First-principles data

Q: What does r2SCAN+rVV10 give for monoclinic IrTaO5 (space group P2_1/c)?
A: The ΔHf is -1.92 eV/atom.

Task: estimate the r2SCAN+rVV10 result for orthorhombic AcSbS3 (space group Pnma) (nonmagnetic calculation).
Answer: ΔHf -1.44 eV/atom

Q: What does r2SCAN+D4 give for monoclinic W26S53 (space group Cm)?
A: The ΔHf is -0.88 eV/atom.

Task: estimate the r²SCAN result for orthorhombic Sr3SnOS4 (space group Pnma).
Answer: ΔHf -1.91 eV/atom

Task: estimate the r2SCAN+rVV10 result for monoclinic MnSb2Se5 (space group P2_1/m).
Answer: ΔHf -0.39 eV/atom

Task: estimate the r2SCANh result for monoclinic Mg3Fe13V8O32 (space group C2/m).
Answer: ΔHf -2.29 eV/atom

Task: estimate the r²SCAN result for scheelite ThGeO4.
Answer: ΔHf -3.01 eV/atom

Task: estimate the r2SCAN+rVV10 result for MgCoCuZn2As3 (space group R3m).
Answer: ΔHf -0.20 eV/atom

Task: estimate the r2SCAN+rVV10 result for orthorhombic BiGaO3 (space group Cmc2_1).
Answer: ΔHf -1.73 eV/atom

Task: estimate the r²SCAN result for Cd2Nb2O6F (space group Fd-3m).
Answer: ΔHf -2.36 eV/atom

Task: estimate the r²SCAN result for GdIn2O4 (space group C2/m).
Answer: ΔHf -2.31 eV/atom

Task: estimate the r2SCAN+U result for triclinic ordered In1.5Al0.5O3 (space group P-1) (nonmagnetic calculation).
Answer: ΔHf -2.25 eV/atom

Task: estimate the r2SCAN+rVV10 result for orthorhombic InSn2Sb (space group Pmma).
Answer: ΔHf -0.01 eV/atom

Task: estimate the r²SCAN result for CaIr5Si3 (space group Pnma).
Answer: ΔHf -0.82 eV/atom

Q: What does r²SCAN give for tetragonal La2NbO4 (space group I-4m2)?
A: The ΔHf is -3.18 eV/atom.

Task: estimate the r²SCAN result for MnCo7Ga3Al3 (space group R3).
Answer: ΔHf -0.33 eV/atom

Task: estimate the r²SCAN result for MoMn3C2 (space group P-3m1).
Answer: ΔHf -0.07 eV/atom

Q: What does r²SCAN give for monoclinic SrO2 (space group C2)?
A: The ΔHf is -1.86 eV/atom.
Experimentally, SrO2 (I4/mmm) has a formation enthalpy of -156.4 kcal/mol (single crystal, 298 K).

Q: What does r²SCAN give for ZrCoPd2 (space group P3m1)?
A: The ΔHf is -0.54 eV/atom.

Task: estimate the r²SCAN result for hexagonal MoRh8 (space group P-6m2).
Answer: ΔHf -0.11 eV/atom

Task: estimate the r²SCAN result for monoclinic TcNiSi2 (space group P2_1).
Answer: ΔHf -0.44 eV/atom

Q: What does r2SCAN+U give for monoclinic Lu4Cu4Mn3FeSc4O20 (space group Cm)?
A: The ΔHf is -2.83 eV/atom.

Task: estimate the r²SCAN result for tetragonal Cs2Ba2Te3 (space group I4/mmm).
Answer: ΔHf -1.52 eV/atom

Task: estimate the r2SCAN0 result for tetragonal CsPO3 (space group P-42_1c).
Answer: ΔHf -2.46 eV/atom
Experiment gives CsPO3 (P21/c) a formation enthalpy of -1241 kJ/mol (298.15 K, National Bureau of Standards evaluation).